Calculated properties

Hg$_{4}$Mg$_{3}$Se$_{2}$Te$_{5}$ [R3m], +1.6% uniaxial deformation along [0001] by PBEsol → mean atomic volume 32.2 Å^3/atom
Ir$_{3}$Mo [P6$_{3}$/mmc], +3% uniaxial deformation along [1-100] by HSE06 → mean atomic volume 14.4 Å^3/atom [experiment: unstrained Ir3Mo (P63/mmc): volume = 14.29 Å³/atom (diffraction)]
Al$_{7}$Ti [Fm-3m], (001) biaxial strain, ε = -1% by LDA → mean atomic volume 15.2 Å^3/atom
Ni2PdIn2 [P3m1] by PBEsol → mean atomic volume 16.1 Å^3/atom
ScBiO2 [R-3m] by r2SCAN → mean atomic volume 16.0 Å^3/atom
Ru$_{6}$AgCo [P2/m] by PBEsol → mean atomic volume 13.4 Å^3/atom
GaTlCl$_{6}$ [C2] by rev-vdW-DF2 → mean atomic volume 25.6 Å^3/atom
Rb$_{2}$GeBr$_{2}$I$_{2}$ [I4/mmm], (001) biaxial strain, ε = +1% by HSE06 → mean atomic volume 41.1 Å^3/atom
In2AlGaSe6 [R3m], uniaxial strain ε = -1.5% along [11-20] by PET-MAD-S 1.6+D3(BJ) (machine-learned potential) → mean atomic volume 25.1 Å^3/atom
CTe$_{2}$ [Ibam], C2/c starting geometry by rVV10 → mean atomic volume 33.1 Å^3/atom
Cd$_{4}$BeTe$_{5}$ [I-4] by PET-MAD-S 1.6 (machine-learned potential) → mean atomic volume 32.1 Å^3/atom
cubic perovskite CrCaO$_{3}$ by SCAN+rVV10 (remark: not the ground state) → mean atomic volume 10.6 Å^3/atom
NiPtCoFe [Pmmm] by PBEsol → mean atomic volume 11.9 Å^3/atom
NiCaBr$_{6}$ [R-3] by r2SCAN → mean atomic volume 27.7 Å^3/atom
Ti$_{2}$SiMoC$_{4}$ [P3m1], (0001) biaxial strain, ε = -2% by PBEsol → mean atomic volume 11.8 Å^3/atom
Ni$_{2}$ZrLaGe$_{2}$ [P-3m1] by PBEsol → mean atomic volume 17.9 Å^3/atom